BEEF-vdW predicts that YbNi4Zn (F-43m) (remark: doubtful; 4f moments left out) has a magnetic moment per atom of 0.09 μB per atom.
rVV10 gives TiReS3Se (P3m1) a magnetic moment per atom of 0.09 μB per atom.
HSE06 predicts that NiCoAl (Cmcm) has a magnetic moment per atom of 0.64 μB per atom.
LDA predicts that VBiTe (Pmn21) (remark: not the ground state) has a magnetic moment per atom of 0.62 μB per atom.
AM05 gives V2Fe3Al (P4/mmm) a magnetic moment per atom of 0.13 μB per atom.
r²SCAN+rVV10 predicts that Cu2InCoSe4 (I-42m) has a magnetic moment per atom of 0.28 μB per atom.
TM predicts that SmIr2Ge2 (I4/mmm) (remark: doubtful: the cell isn't fully relaxed) has a magnetic moment per atom of 1.13 μB per atom.
r²SCAN+rVV10 gives HfVN2 (I41/amd) (remark: not the ground state) a magnetic moment per atom of 0.56 μB per atom.
PBEsol+U gives MoRuIrO6 (P3m1) a magnetic moment per atom of 0.22 μB per atom.
r²SCAN gives Ta3Ti2N5 (P-6m2) a magnetic moment per atom of 0.18 μB per atom.
GGA-PBEsol gives Co2CuAl (Fm-3m) (on the lattice of Rh2CuAl) a magnetic moment per atom of 0.34 μB per atom.
When unstrained FePd3 (Cu3Au type, Pm-3m) is measured, the saturation moment per atom is 1 μB (approximate value). HSE06 predicts that L12 FePd3 (+3% biaxial strain in the (110) plane) has a magnetic moment per atom of 1.14 μB per atom.
PBEsol+SOC gives LiMn2IO6 (R3) a magnetic moment per atom of 0.20 μB per atom.
r²SCAN predicts that Ge2RuNbO6 (R3) has a magnetic moment per atom of 0.10 μB per atom.
PBEsol+SOC gives Co6SiGe2 (P-62m) a magnetic moment per atom of 0.54 μB per atom.
BEEF-vdW gives NiPt2 (I4/mmm) a magnetic moment per atom of 0.52 μB per atom.
GGA-PBEsol predicts that Fe5Ru (Cmmm) has a magnetic moment per atom of 1.98 μB per atom.
SOGGA predicts that Eu2Au4ZnGaIn2 (C222) has a magnetic moment per atom of 1.38 μB per atom.
LDA gives YNi3Mn2 (P6/mmm) a magnetic moment per atom of 1.26 μB per atom.
GGA-PBEsol predicts that VFe2Cu (I-4m2) (on the lattice of VCuPd2) (remark: doubtful) has a magnetic moment per atom of 0.72 μB per atom.
r²SCAN+SOC predicts that IrWO5 (I4mm) has a magnetic moment per atom of 0.30 μB per atom.
r²SCAN gives Co3NiCu2In2 (Fmmm) a magnetic moment per atom of 0.60 μB per atom.
HSE06 gives MnIn (P4/mmm) a magnetic moment per atom of 2.15 μB per atom.
In experiments on unstrained MnGaGe (P4/nmm), the net moment is 0.553 μB/atom (at 4.2 K, from the saturation magnetisation). PBEsol+SOC predicts that MnGaGe (P4/nmm) (+2.25% shear strain between [110] and [001]) has a magnetic moment per atom of 0.74 μB per atom.